First-principles data

Formula; Space group; System; Method; Remark; Result; measured
niobium arsenide; P6_3mc, hexagonal; -; rVV10; -; mean Fermi speed 1.793 10⁵ m/s; -
GeBi4Te7; P-3m1, trigonal; +3% biaxial strain in the (0001) plane; HSE03; doubtful: the step to a band edge, which was taken from another method's bands, may not hold here; calculated electronic band gap 0.46 eV; unstrained GeBi4Te7 (P-3m1): band gap 0.22 eV (0 K)
CaCu5-type LaCo5; -; -; GGA-PBE; -; "N(E) within ~0.2 eV of EF 1.678 states/eV per atom; spin polarization P close to the Fermi level -81.15 %; max. atomic spin moment ms 1.498 μB"; ordered moment 1.6 μB (for Co, 293 K, time-of-flight neutron powder diffraction)
AgBiV2O7; C2, monoclinic; -; GGA-PBEsol; -; calculated min. direct gap 1.719 eV; -
NbNBr; Pmn2_1, orthorhombic; +0.5% uniaxial strain along [100]; r2SCAN+D3(BJ); -; "a-axis length 3.257 Å; b 7.951 Å; c 4.948 Å; ρ_calc 4.842 g/cm³; avg. NN distance rNN 2.131 Å; shortest bond length from N to its first coordination sphere 1.866 Å"; -
KNbS3; R3m, rhombohedral; -; SevenNet-l3i5+D3(BJ) (machine-learned potential); -; atomic volume 23.0 Å³ per atom; -
Hf3CoRu2B3; Amm2; -1% biaxial strain in the (100) plane; MACE-MPA-0 (machine-learned potential); -; atomic volume 12.6 Å³ per atom; -
titanium orthosilicate; P2, monoclinic; -; rigid-ion Morse (force field); -; atomic volume 15.5 Å³ per atom; -
InGa2Al3P6; Pm; -; GGA-PBEsol; doubtful; average electron effective mass 0.40 m₀; -
2H-barium manganite; P6_3/mmc, hexagonal; at 4.5 GPa; GGA-PBEsol; not the ground state; net spin moment 0.59 μB per atom; -
YFe2; P6_3/mmc, hexagonal; +1.5% biaxial strain in the (0001) plane; GGA-PBEsol; -; net spin moment 0.98 μB per atom; unstrained YFe2 (Fd-3m): saturation moment per atom 0.97 μB
GeSSe; -; two-dimensional crystal, on the lattice of SnSSe; GGA-PBE; -; hole effective mass mh* harmonically averaged over directions 0.447 m₀; -
Sn3GeSi2N8; Pm, monoclinic; -3.6% biaxial strain in the (001) plane, other dimensions held; GGA-PBEsol; -; mean in-plane stress σ∥ (positive = tensile) -11.30 GPa; -
Au5Pd3Sn8; P-3m1, trigonal; -; PET-OMat-S (machine-learned potential); -; "VRH shear modulus G 16.15 GPa; polycrystalline Young's modulus (Hill) 45.29 GPa; elastic constant C11 88.15 GPa; elastic constant C12 73.83 GPa; elastic constant C13 62.67 GPa; elastic constant C33 124.7 GPa"; -
Na5AsF2; P4/mmm; at 12 GPa; PBE+D3(BJ); -; N(E) within ~0.2 eV of EF 0.177 states/eV per atom; -
cadmium oxide; F-43m, cubic; +2% biaxial strain in the (110) plane, other dimensions held; LDA; -; min. optical phonon freq. at Γ (imag. as negative) 322.1 cm⁻¹; -